compound & space group & system & method & remark & result & expt. \\
\hline
Sc2O2S (scandium oxysulfide) & I4/mmm & - & PBE & - & harmonic mean of the directional hole effective masses 0.637 m_0 & - \\
ordered Cd0.5Zn0.5S & P3m1 & - & B3LYP & - & theoretical band gap Eg 2.75 eV & - \\
PbSiP2 & P3m1 & - & HSE06 & - & theoretical band gap Eg 0.90 eV & - \\
ordered Sn0.125Si0.875C & R3m & +2% biaxial strain in the (0001) plane & PBE & - & harmonic mean of the directional hole effective masses 0.630 m_0; elastic strain energy 13.65 meV/atom; mean in-plane stress (negative in compression) 9.480 GPa & - \\
wurtzite MgO & P63mc & -1.6% uniaxial strain along [1-100] & PBEsol & - & unit-cell edge length a 3.264 angstrom; cell parameter along the c axis 5.068 angstrom; crystal density 2.835 g/cm³; mean nearest-neighbor separation 1.969 angstrom; shortest O nearest-neighbour distance 1.969 angstrom; longest center-to-vertex distance in the O coordination polyhedron 1.989 angstrom & unstrained MgO (Fm-3m): density 3.579 g/cm³ (single crystal, 298 K) \\
HfLiTeSe & R3m & at 8 GPa & PBEsol & - & unit-cell edge length a 3.665 angstrom; cell parameter along the c axis 19.61 angstrom; crystal density 8.561 g/cm³; mean nearest-neighbor separation 2.597 angstrom & - \\
Ge2BiSb3Se8 & C222 & - & MACE-MPA-0 (machine-learned potential) & - & average volume per atom 27.1 Å^3/atom & - \\
zircon (ZrSiO4) & - & +1.5% uniaxial strain along [001] & PBEsol & - & average volume per atom 11.0 Å^3/atom & unstrained ZrSiO4 (I41/amd): volume 10.95 Å³/atom (diffraction) \\
rorisite (CaFCl) & P4/nmm & at 5 GPa & PBEsol & - & unit-cell edge length a 3.774 angstrom; cell parameter along the c axis 6.560 angstrom; crystal density 3.361 g/cm³; mean nearest-neighbor separation 2.489 angstrom; shortest Ca nearest-neighbour distance 2.301 angstrom; longest center-to-vertex distance in the Ca coordination polyhedron 2.301 angstrom & CaFCl (PbFCl type, P4/nmm) at ambient pressure: a = 3.894, c = 6.818 Å (single crystal, X-ray diffraction) \\
HfNb3Si4 & Pm & +2.4% uniaxial strain along [100] & PBE & - & density of states within about 0.2 eV of the Fermi energy 0.528 states/eV per atom; elastic strain energy 7.030 meV/atom; uniaxial stress (tension positive) 5.817 GPa & - \\
orthorhombic manganese phosphide & Pnma & +3% uniaxial strain along [010] & PET-OMat-S (machine-learned potential) & - & elastic strain energy 5.714 meV/atom; uniaxial stress (tension positive) 4.813 GPa & - \\
Cs2AuPBr6 & P4/mmm & - & PET-OMAD-S (machine-learned potential) & - & bulk modulus B 27 GPa & - \\
AlIn2GaO6 & R3 & - & PBE & - & average volume per atom 11.2 Å^3/atom & - \\
Nb4SSe7 & P3m1 & -2% biaxial strain in the (0001) plane & PBE+D3(BJ) & - & unit-cell edge length a 3.335 angstrom; cell parameter along the c axis 24.54 angstrom; crystal density 6.721 g/cm³; mean nearest-neighbor separation 2.556 angstrom; shortest Nb nearest-neighbour distance 2.455 angstrom; longest center-to-vertex distance in the Nb coordination polyhedron 2.586 angstrom & - \\
VNbO4 & Pmma & spins alternating (010) planes & PBE+U & doubtful: it includes the strain energy of another functional's geometry & energy difference E − EFM (reference initialized as FM) 344.7 meV per V atom & - \\
MgMnO3 & I4/mcm & - & PET-OMat-S (machine-learned potential) & - & average volume per atom 9.9 Å^3/atom & - \\